DFT results

cubic CsKO (F-43m), neutral V_{K}, 48-atom cell
functional: DFT-LDA
remark: doubtful
net spin moment of the cell: 0.225 μB
largest spin moment on one atom: 0.011 μB

orthorhombic Ba3Al2Si2 (Immm)
functional: DFT (PBEsol)
density of states within about 0.4 eV of the Fermi level: 0.539 states/eV per atom

hexagonal boron nitride (P-6m2), C_{N} (site 2 of 2), 7.14% C
functional: r2SCAN meta-GGA
calculated widest gap near the Fermi level: 2.841 eV
calculated gap between filled and empty levels: 0.438 eV
observed: undoped BN (P-6m2): optical gap = 6.04 eV (deep-UV cryogenic micro-photoluminescence of the exciton)

trigonal PtCuAl3 (P3m1), Ag_{Pt}, under +2% of biaxial strain in the (0001) plane, 1 in 9
functional: DFT (PBEsol)
remark: doubtful
density of states within about 0.4 eV of the Fermi level: 0.256 states/eV per atom

Ga2AlSb3 (Imm2), (100) surface, 6.5 Å film
functional: r2SCAN meta-GGA
mean distance to the nearest neighbour: 2.654 Å
distance between the film's outermost nuclei: 4.873 Å
shortest distance between two atoms: 2.639 Å

cubic ordered Si0.375Ge0.625 (P-43m)
functional: DFT (PBE)
shear modulus (Hill average): 52.55 GPa
Young's modulus (Hill average): 126.2 GPa
Poisson's ratio (Hill average): 0.201
Vickers hardness (empirical estimate): 7.935 GPa
longitudinal speed of sound in a polycrystal: 5.845 km/s
transverse speed of sound in a polycrystal: 3.576 km/s

WC-type NbN (P-6m2), (11-20) surface, 7.4 Å film
functional: DFT-LDA
work function: 4.34 eV
observed: NbN (phase not stated): work function = 3.92 eV

WMoSe4 (P-6m2), Sb substituting for W, 1 in 4
functional: DFT (PBE)
remark: doubtful: it includes the strain energy of another functional's geometry
substitution energy: 4.41 eV

tetragonal ordered Hf1.5Ti0.5CN (P4mm)
functional: vdW-DF-C09
density of states within about 0.2 eV of the Fermi level: 0.244 states/eV per atom

bcc elemental potassium
functional: DFT (PBEsol)
bulk modulus: 4 GPa
observed: bulk modulus = 3.2 GPa (experimental value quoted from Kittel's table)

α-quartz germanium(IV) oxide(0001) slab (P3_221), 5.7 Å film
functional: DFT (PBEsol)
electron affinity: 6.05 eV

tetragonal indium(II) telluride(101) slab (I4/mcm), 8.1 Å film
functional: DFT (PBEsol)
ionization energy: 4.25 eV

cubic Si4GeC3 (P-43m)
functional: RPBE
calculated band gap: 0.00 eV

CaH2O2 (P-3m1), sheet, 2 layers
functional: r2SCAN+D3(BJ)
electron affinity: 0.65 eV

orthorhombic KNaTe (Pnma), neutral V_{Te}, 24-atom cell
functional: vdW-DF-cx
calculated widest gap near the Fermi level: 1.144 eV
calculated gap between filled and empty levels: 0.668 eV

α-tin(II) oxide (P4/nmm), nanosheet, 2 layers
functional: PBEsol+D3(BJ)
electron affinity: 3.59 eV
observed: SnO (P4/nmm): electron affinity = 3.8 eV (printed film about 4 nm thick, UPS)